Calculated properties

| compound | symmetry | case | theory | remark | result | observed |
|---|---|---|---|---|---|---|
| B1 PbS | - | initial space group Pmmn | LDA | - | atomic volume 25.1 Å³/atom | volume = 25.98 Å³/atom (200 K, diffraction) |
| tetragonal YC2 | I4/mmm | -2% uniaxial strain along [001] | GGA-PBEsol | doubtful | ρ_ph(300 K) in the ab plane 16.61 μΩ-cm; phonon contribution to the c-axis resistivity at 300 K 8.817 μΩ-cm; total EPC strength λ 0.562; average distance an electron travels between collisions at 300 K 8.184 nm | unstrained YC2 (CaC2 type, I4/mmm): resistivity = 30 μΩ cm (polycrystal, 293 K, hot-pressed, 3-20% porosity); unstrained YC2 (tetragonal, I4/mmm): resistivity = 89 μΩ cm |
| LaAlO3 (lanthanum aluminum oxide) | P-6m2 | - | r²SCAN | - | atomic volume 16.5 Å³/atom | LaAlO3 (Pm-3m): volume = 11.08 Å³/atom (diffraction) |
| BN | F-43m | +1% biaxial strain parallel to (111) | PW91 | - | electron effective mass 0.39 m₀ | - |
| NaZnF3 | Pm-3m | - | GGA-PBE | - | atomic volume 13.3 Å³/atom | NaZnF3 (Pnma): volume = 11.72 Å³/atom (293 K, diffraction) |
| Hf2ZrC3 (hafnium zirconium carbide) | I4/mmm | - | optB88-vdW | - | electronic DOS in a window of about ±0.2 eV centered on the Fermi energy 0.132 states/eV per atom | - |
| inverse perovskite AlSc3C | - | - | GGA-PBEsol | - | ΔE_f -0.62 eV/atom | - |
| ordered Cd0.5Zn0.5S | P-4m2 | - | MS2 | - | atomic volume 22.2 Å³/atom | - |